Computed values

HfTi2N (space group Cmmm)
functional: DFT-r2SCAN
max. phonon frequency: 649 cm^-1
phonon band center: 297 cm^-1
θD (from mean phonon frequency): 570 K
largest gap in the vibrational density of states (VDOS): 94 cm^-1
zero-point energy: 55.3 meV/atom
constant-volume specific heat capacity at 298 K: 0.285 kJ/(kg K)

Ba2CoPdO6 (space group C2/m)
functional: r2SCAN+U
remark: has imaginary modes; may be too low, without LO-TO splitting
max. phonon frequency: 666 cm^-1

AgPtF6 (space group P-1)
functional: DFT-r2SCAN
remark: may be too low, without LO-TO splitting
max. phonon frequency: 599 cm^-1

MgPd5P (space group P4/mmm)
functional: DFT-r2SCAN
max. phonon frequency: 335 cm^-1
phonon band center: 175 cm^-1
θD (from mean phonon frequency): 335 K
largest gap in the vibrational density of states (VDOS): 23 cm^-1
zero-point energy: 32.5 meV/atom
constant-volume specific heat capacity at 298 K: 0.278 kJ/(kg K)

NaZn(CO3)(OH) (space group Pc)
functional: DFT-r2SCAN
max. phonon frequency: 3417 cm^-1
highest zone-centre LO frequency: 3417 cm^-1
phonon band center: 624 cm^-1
θD (from mean phonon frequency): 1198 K
largest gap in the vibrational density of states (VDOS): 1798 cm^-1
zero-point energy: 116.1 meV/atom

KNiP3O9 (space group R3)
functional: r2SCAN+U
max. phonon frequency: 1333 cm^-1
highest zone-centre LO frequency: 1317 cm^-1
phonon band center: 504 cm^-1
θD (from mean phonon frequency): 967 K
largest gap in the vibrational density of states (VDOS): 89 cm^-1
zero-point energy: 93.8 meV/atom

KBa4Sb3O (space group I4/mcm)
functional: r2SCAN+rVV10
max. phonon frequency: 327 cm^-1
highest zone-centre LO frequency: 326 cm^-1
phonon band center: 110 cm^-1
θD (from mean phonon frequency): 211 K
largest gap in the vibrational density of states (VDOS): 99 cm^-1
zero-point energy: 20.5 meV/atom

CuRuF5 (space group Imm2)
functional: DFT-r2SCAN
remark: has imaginary modes; may be too low, without LO-TO splitting
max. phonon frequency: 656 cm^-1

BGGS (space group P1)
functional: DFT-r2SCAN
max. phonon frequency: 419 cm^-1
highest zone-centre LO frequency: 419 cm^-1
phonon band center: 213 cm^-1
θD (from mean phonon frequency): 409 K
largest gap in the vibrational density of states (VDOS): 91 cm^-1
zero-point energy: 39.6 meV/atom

BaAl4 (space group I4/mmm)
functional: DFT-r2SCAN
max. phonon frequency: 346 cm^-1
phonon band center: 195 cm^-1
θD (from mean phonon frequency): 375 K
largest gap in the vibrational density of states (VDOS): 22 cm^-1
zero-point energy: 36.3 meV/atom
constant-volume specific heat capacity at 298 K: 0.467 kJ/(kg K)

BC8 silicon
functional: DFT-r2SCAN
max. phonon frequency: 474 cm^-1
phonon band center: 314 cm^-1
θD (from mean phonon frequency): 602 K
largest gap in the vibrational density of states (VDOS): 0 cm^-1
zero-point energy: 58.3 meV/atom
constant-volume specific heat capacity at 298 K: 0.721 kJ/(kg K)
experiment: Debye temperature = 517 K (polycrystal, calorimetric, low-temperature heat capacity)

CaAl12Si4O27 (space group P-3)
functional: DFT-r2SCAN
max. phonon frequency: 1064 cm^-1
highest zone-centre LO frequency: 1054 cm^-1
phonon band center: 510 cm^-1
θD (from mean phonon frequency): 979 K
largest gap in the vibrational density of states (VDOS): 0 cm^-1
zero-point energy: 94.9 meV/atom

Ca2(Se2O5)(SeO3) (space group P-1)
functional: DFT-r2SCAN
max. phonon frequency: 927 cm^-1
highest zone-centre LO frequency: 927 cm^-1
phonon band center: 348 cm^-1
θD (from mean phonon frequency): 667 K
largest gap in the vibrational density of states (VDOS): 87 cm^-1
zero-point energy: 64.7 meV/atom

BaSn(BO3)2 (space group R-3)
functional: DFT-r2SCAN
max. phonon frequency: 1383 cm^-1
highest zone-centre LO frequency: 1383 cm^-1
phonon band center: 506 cm^-1
θD (from mean phonon frequency): 970 K
largest gap in the vibrational density of states (VDOS): 231 cm^-1
zero-point energy: 94.0 meV/atom

MnMoF6 (space group P-1)
functional: r2SCAN+U
max. phonon frequency: 661 cm^-1
highest zone-centre LO frequency: 661 cm^-1
phonon band center: 273 cm^-1
θD (from mean phonon frequency): 525 K
largest gap in the vibrational density of states (VDOS): 122 cm^-1
zero-point energy: 50.9 meV/atom

BiRhSe (space group P213)
functional: DFT-r2SCAN
max. phonon frequency: 227 cm^-1
highest zone-centre LO frequency: 227 cm^-1
phonon band center: 151 cm^-1
θD (from mean phonon frequency): 289 K
largest gap in the vibrational density of states (VDOS): 23 cm^-1
zero-point energy: 28.0 meV/atom

lead monoxide (space group Pnma)
functional: r2SCAN+rVV10
max. phonon frequency: 534 cm^-1
highest zone-centre LO frequency: 534 cm^-1
phonon band center: 206 cm^-1
θD (from mean phonon frequency): 394 K
largest gap in the vibrational density of states (VDOS): 0 cm^-1
zero-point energy: 38.2 meV/atom

potassium silicide (space group P-43n)
functional: DFT-r2SCAN
max. phonon frequency: 494 cm^-1
phonon band center: 170 cm^-1
θD (from mean phonon frequency): 325 K
largest gap in the vibrational density of states (VDOS): 115 cm^-1
zero-point energy: 31.6 meV/atom
constant-volume specific heat capacity at 298 K: 0.688 kJ/(kg K)

Rb6CaI8 (space group R-3)
functional: r2SCAN+rVV10
max. phonon frequency: 183 cm^-1
highest zone-centre LO frequency: 183 cm^-1
phonon band center: 69 cm^-1
θD (from mean phonon frequency): 133 K
largest gap in the vibrational density of states (VDOS): 61 cm^-1
zero-point energy: 12.9 meV/atom

CoSc2IrO8 (space group Cmmm)
functional: r2SCAN+U
remark: may be too low, without LO-TO splitting
max. phonon frequency: 815 cm^-1

Co2TeO3 (space group C2/c)
functional: r2SCAN+U
max. phonon frequency: 657 cm^-1
highest zone-centre LO frequency: 640 cm^-1
phonon band center: 292 cm^-1
θD (from mean phonon frequency): 560 K
largest gap in the vibrational density of states (VDOS): 43 cm^-1
zero-point energy: 54.3 meV/atom

Sr2YFe3O8 (space group P4/mmm)
functional: r2SCAN+U
max. phonon frequency: 774 cm^-1
phonon band center: 312 cm^-1
θD (from mean phonon frequency): 598 K
largest gap in the vibrational density of states (VDOS): 0 cm^-1
zero-point energy: 57.9 meV/atom
constant-volume specific heat capacity at 298 K: 0.506 kJ/(kg K)

Y(CN2)F (space group P21/m)
functional: DFT-r2SCAN
max. phonon frequency: 2246 cm^-1
highest zone-centre LO frequency: 2245 cm^-1
phonon band center: 510 cm^-1
θD (from mean phonon frequency): 978 K
largest gap in the vibrational density of states (VDOS): 729 cm^-1
zero-point energy: 94.8 meV/atom

GaCrO3 (space group C2/c)
functional: r2SCAN+U
max. phonon frequency: 788 cm^-1
highest zone-centre LO frequency: 784 cm^-1
phonon band center: 414 cm^-1
θD (from mean phonon frequency): 794 K
largest gap in the vibrational density of states (VDOS): 0 cm^-1
zero-point energy: 77.0 meV/atom